When GaPO4 (P3121) is measured, the volume is 12.74 Å³/atom (293 K, diffraction). r2SCAN predicts that α-gallium phosphate has a volume of 13 Å³/atom.